Computed values

We ran HSE on Pb4SnSe5 [R-3m] (at 3 GPa) and found that its unit cell dimension a is 4.261 angstrom, its c is 52.28 angstrom, its crystallographic density D$_{x}$ is 8.135 g cm⁻³, its mean nearest-neighbor separation is 3.007 angstrom, its shortest Sn–neighbor distance in the first coordination shell is 2.967 angstrom and its largest Sn–ligand distance in the first coordination shell is 2.967 angstrom.
We ran HSE06+D3 on W2Mo2S2Te5Se [Cm] (+3% biaxial strain in the (001) plane) and found that its unit cell dimension a is 11.98 angstrom, its unit-cell edge length b is 6.935 angstrom, its c is 8.095 angstrom, its crystallographic density D$_{x}$ is 7.749 g cm⁻³, its mean nearest-neighbor separation is 2.551 angstrom and its shortest W–neighbor distance in the first coordination shell is 2.423 angstrom.
When Sb$_{2}$Se$_{2}$S [#160] is calculated with rev-vdW-DF2, the unit cell dimension a is 4.011 angstrom, the c is 28.11 angstrom, the crystallographic density D$_{x}$ is 5.515 g cm⁻³ and the mean nearest-neighbor separation is 2.803 angstrom.
When bixbyite In2O3 [Ia-3] (-1.5% biaxial strain in the (111) plane) is calculated with r²SCAN, the unit cell dimension a is 10.13 angstrom, the crystallographic density D$_{x}$ is 7.103 g cm⁻³, the mean nearest-neighbor separation is 2.129 angstrom, the shortest In–neighbor distance in the first coordination shell is 2.109 angstrom, the largest In–ligand distance in the first coordination shell is 2.265 angstrom and the strain perpendicular to the (111) plane is 1.500 %. In the lab, unstrained In2O3 (bcc, Ia-3) shows a density of 7.18 g/cm³. In the lab, unstrained In2O3 (bixbyite, Ia-3) shows a = 10.117 Å.
When SiO$_{2}$ [#182] (-0.8% uniaxial strain along [11-20]) is calculated with HSE, the unit cell dimension a is 5.075 angstrom, the c is 8.561 angstrom, the crystallographic density D$_{x}$ is 2.096 g cm⁻³, the mean nearest-neighbor separation is 1.605 angstrom, the shortest O–neighbor distance in the first coordination shell is 1.601 angstrom and the largest O–ligand distance in the first coordination shell is 1.609 angstrom. In the lab, unstrained SiO2 (amorphous, fused quartz) shows a density of 2200 kg/m³ (298 K). In the lab, unstrained SiO2 (β-tridymite (intermediate), P6322) shows a = 5.01 Å.
When RuIrNi$_{4}$Al$_{2}$C [#123] (+1.2% uniaxial strain along [110]) is calculated with r²SCAN, the unit cell dimension a is 3.751 angstrom, the c is 14.93 angstrom, the crystallographic density D$_{x}$ is 9.392 g cm⁻³, the mean nearest-neighbor separation is 2.185 angstrom, the shortest Ir–neighbor distance in the first coordination shell is 1.987 angstrom and the largest Ir–ligand distance in the first coordination shell is 1.987 angstrom.
We ran r²SCAN on TiW$_{5}$Ge$_{2}$ [#115] (at 12 GPa) and found that its unit cell dimension a is 4.925 angstrom, its c is 4.829 angstrom, its crystallographic density D$_{x}$ is 15.77 g cm⁻³, its mean nearest-neighbor separation is 2.505 angstrom and its average distance from the W site to its first coordination shell is 2.827 angstrom.
We ran GGA-PBEsol on hexagonal beta-CuCNS (-0.8% uniaxial strain along [1-100]) and found that its unit cell dimension a is 3.744 angstrom, its c is 10.87 angstrom, its crystallographic density D$_{x}$ is 3.043 g cm⁻³, its mean nearest-neighbor separation is 1.468 angstrom, its shortest N–neighbor distance in the first coordination shell is 1.175 angstrom and its largest N–ligand distance in the first coordination shell is 1.175 angstrom. In the lab, unstrained CuCNS (β, 2H, P63mc) shows a = 3.856, c = 10.97 Å (single crystal, X-ray diffraction). In the lab, unstrained CuCNS (phase not stated) shows a density of 2843 kg/m³ (298 K).
We ran r²SCAN on Ta$_{3}$Ni$_{4}$ [#139] (+0.8% biaxial strain in the (110) plane) and found that its unit cell dimension a is 3.146 angstrom, its c is 19.54 angstrom, its crystallographic density D$_{x}$ is 13.36 g cm⁻³, its mean nearest-neighbor separation is 2.568 angstrom, its shortest Ta–neighbor distance in the first coordination shell is 2.568 angstrom and its largest Ta–ligand distance in the first coordination shell is 3.171 angstrom.
We ran HSE06+D3 on MgV2O2F8 [C2/m] (-2% biaxial strain in the (001) plane) and found that its unit cell dimension a is 8.351 angstrom, its unit-cell edge length b is 6.282 angstrom, its c is 7.700 angstrom, its crystallographic density D$_{x}$ is 2.831 g cm⁻³, its mean nearest-neighbor separation is 1.745 angstrom and its shortest O–neighbor distance in the first coordination shell is 1.544 angstrom.
We ran GGA-PBEsol on KVHFCl$_{2}$ [#47] and found that its unit cell dimension a is 3.648 angstrom, its unit-cell edge length b is 3.832 angstrom, its c is 8.062 angstrom, its crystallographic density D$_{x}$ is 2.666 g cm⁻³ and its mean nearest-neighbor separation is 2.232 angstrom.
We ran r²SCAN on PbSn$_{2}$ZnTe$_{4}$ [#25] (at 1 GPa) and found that its unit cell dimension a is 4.375 angstrom, its unit-cell edge length b is 6.290 angstrom, its c is 8.981 angstrom, its crystallographic density D$_{x}$ is 6.855 g cm⁻³, its mean nearest-neighbor separation is 2.967 angstrom and its shortest Te–neighbor distance in the first coordination shell is 2.678 angstrom.
When wurtzite-stannite Ag$_{2}$HgSnSe$_{4}$ (-2% uniaxial strain along [001]) is calculated with r²SCAN, the unit cell dimension a is 8.525 angstrom, the unit-cell edge length b is 7.560 angstrom, the c is 6.961 angstrom, the crystallographic density D$_{x}$ is 6.299 g cm⁻³, the mean nearest-neighbor separation is 2.587 angstrom and the shortest Hg–neighbor distance in the first coordination shell is 2.650 angstrom. In experiments on Ag2HgSnSe4 (Pmn21), a = 8.461, b = 7.34, c = 6.99 Å (diffraction, on the paper's own axes). In experiments on unstrained Ag2HgSnSe4 (orthorhombic, Pmn21), the density is 6.523 g/cm³ (calculated from X-ray cell).
We ran r²SCAN on Zr$_{2}$W$_{3}$TiC$_{6}$ [#99] and found that its unit cell dimension a is 3.166 angstrom, its c is 13.36 angstrom, its crystallographic density D$_{x}$ is 10.59 g cm⁻³, its mean nearest-neighbor separation is 2.180 angstrom, its shortest Zr–neighbor distance in the first coordination shell is 2.239 angstrom and its largest Zr–ligand distance in the first coordination shell is 2.294 angstrom.
We ran r²SCAN+D3(BJ) on C$_{22}$H$_{14}$N$_{2}$O$_{2}$S [#15] (+1.6% biaxial strain in the (100) plane) and found that its unit cell dimension a is 19.00 angstrom, its unit-cell edge length b is 11.08 angstrom, its c is 8.549 angstrom, its crystallographic density D$_{x}$ is 1.428 g cm⁻³, its mean nearest-neighbor separation is 1.175 angstrom and its shortest O–neighbor distance in the first coordination shell is 1.434 angstrom. In experiments on C22H14N2O2S (C2/c), a = 19.249, b = 11.102, c = 8.547 Å (single crystal, 293.1 K, single-crystal X-ray diffraction, on the paper's own axes).
We ran HSE on Rb2ScAlF4Cl4 [I4/mmm] and found that its unit cell dimension a is 5.494 angstrom, its c is 16.94 angstrom, its crystallographic density D$_{x}$ is 2.992 g cm⁻³ and its mean nearest-neighbor separation is 2.278 angstrom.